vdW-DF3-opt2 gives 2H-WS2 in P63/mmc an average volume per atom of 17.9 Å³/atom. Experiment gives it a volume of 17.68 Å³/atom (diffraction).
DFT (r2SCAN) gives BiScO₄ in P2/c a formation energy of -2.14 eV/atom.
r²SCAN+rVV10 predicts that Mg₆AsPN₂ in Pmn2₁ has a volumetric mass density of 3.19 g/cc, an energy relative to competing phases of 2 meV per atom and a cohesive energy (E_coh) of 3.63 eV/atom.
DFT (r2SCAN) gives alpha-lithium aluminate in R3̄m a formation energy of -2.98 eV/atom. When LiAlO2 (P41212) is measured, the formation enthalpy is -1190 kJ/mol, or -3.08 eV/atom (298 K, Kubaschewski's thermochemical tables).
DFT (r2SCAN) predicts that Cs₂Li₂CuGaSe₄ in C222 has a calculated smallest valence-to-conduction band separation at the same k-point of 1.86 eV.
DFT (r2SCAN) gives LuWN₃ in C2/c a total magnetic moment per atom of 0.00 μB per atom.
PET-MAD, by classical dynamics at 300 K predicts that lutetium carbodiimide in C2/m (temperature: 1600) has a linear thermal expansivity at 300 K by molecular dynamics using a universal machine-learned force field of 2.4 ppm/°C.
DFT (r2SCAN) predicts that Zr₁₆O₇N₁₇ in P1 has a formation energy of -2.28 eV/atom.
DFT (r2SCAN) predicts that Ac₄Al₃CrO₁₂ in Im3̄m has a shear modulus of elasticity of 132 GPa and a modulus of elasticity of 324 GPa.
r²SCAN+rVV10 predicts that 2H-vanadium diselenide has a shear modulus of elasticity of 25 GPa and a modulus of elasticity of 62 GPa.
hybrid DFT (HSE06) predicts that Cu₃VTe₂S₂ in Cmm2 has a calculated smallest valence-to-conduction band separation at the same k-point of 1.57 eV and a bandgap calculated with spin–orbit coupling (SOC) of 1.16 eV.
hybrid DFT (HSE06) gives OsAs₂Se in Pnnm a calculated bandgap energy of 0.79 eV.
DFT (r2SCAN) predicts that La₂Co₁₄B in P4₂/mnm has a shear modulus of elasticity of 54 GPa and a modulus of elasticity of 143 GPa.
r²SCAN+rVV10 predicts that ZnInAl2AsSe4 in P1 has an average volume per atom of 24.9 Å³/atom.
r²SCAN+rVV10 predicts that CuMo₃Te₄ in P1̄ has a shear modulus of elasticity of 27 GPa and a modulus of elasticity of 72 GPa.
HSE06, as a correction to r²SCAN+rVV10 predicts that the (100) surface of CaMg3Cd4Ge8N16 in P1 (against: water) (remark: from the mean of two faces 0.7 eV apart) has a HSE06-calculated ionization energy (IE) of 6.06 eV and an electron affinity (EA) from the HSE06 hybrid functional of 3.01 eV.
r²SCAN+rVV10 gives TiSeS in P3̄m1 a total magnetic moment per atom of 0.00 μB per atom.
DFT (r2SCAN) predicts that the (2 1 0) surface of nickel digermanide in Cmce (spin polarisation off) has an E_surf of 0.85 J/m^2.
DFT (r2SCAN) predicts that Y₃Pt₄Ge₆ in P2₁/m has an average volume per atom of 19.0 Å³/atom.
DFT (r2SCAN) predicts that BaLaY4O8 in Pmc21 has a shear modulus of elasticity of 65 GPa and a modulus of elasticity of 165 GPa.
DFT (r2SCAN) gives niobium indium carbide in R3̄m a shear modulus of elasticity of 79 GPa and a modulus of elasticity of 204 GPa.
DFT (r2SCAN) predicts that Ag4TeO4(SO4) in Cc has a formation energy of -0.80 eV/atom.
DFT (r2SCAN) gives TiMoAl₂Si₂ in P4/mmm a volumetric mass density of 4.77 g/cc, a cohesive energy (E_coh) of 4.71 eV/atom and a density of states at the Fermi level of 0.697 per eV per atom.
DFT (r2SCAN) gives RbSr₂GdSn₁₂O₁₆ in P3 a volumetric mass density of 5.76 g/cc, an energy relative to competing phases of 75 meV per atom and a cohesive energy (E_coh) of 4.70 eV/atom.
DFT (r2SCAN) predicts that the (101̄3) surface of Hf₂Zr₆N in P3̄m1 has an E_surf of 1.92 J/m^2.
r²SCAN+rVV10 gives Sb8Te in P-3m1 a total magnetic moment per atom of 0.00 μB per atom.
DFT (r2SCAN) predicts that the (1 0 0) surface of CrTa₂O₈ in Pnma (spin polarisation off) has an E_surf of 0.44 J/m^2.
DFT (r2SCAN) predicts that TaW₂MoTcO₁₅ in P2₁ has an average volume per atom of 14.4 Å³/atom.
DFT (r2SCAN) predicts that helium at an interstitial site (Heᵢ) in Ba₂Pa₂O₇ in Fd3̄m has a binding energy for single-He insertion of -0.61 eV, an effective volume of one added helium atom of 2.0 Å^3 and a M_tot(host cell + one He atom) − M_tot(host cell) of 0.00 μ_B.
r²SCAN+rVV10 gives GdSb₁₁As₁₂Te₃₆ in Cm an average volume per atom of 31.6 Å³/atom.
DFT (r2SCAN) predicts that the (1 0 0) surface of Ga₄As₂O₉ in P2/m has an E_surf of 0.91 J/m^2.
r²SCAN+rVV10 gives TlYO2 in R-3m a B0 of 99 GPa.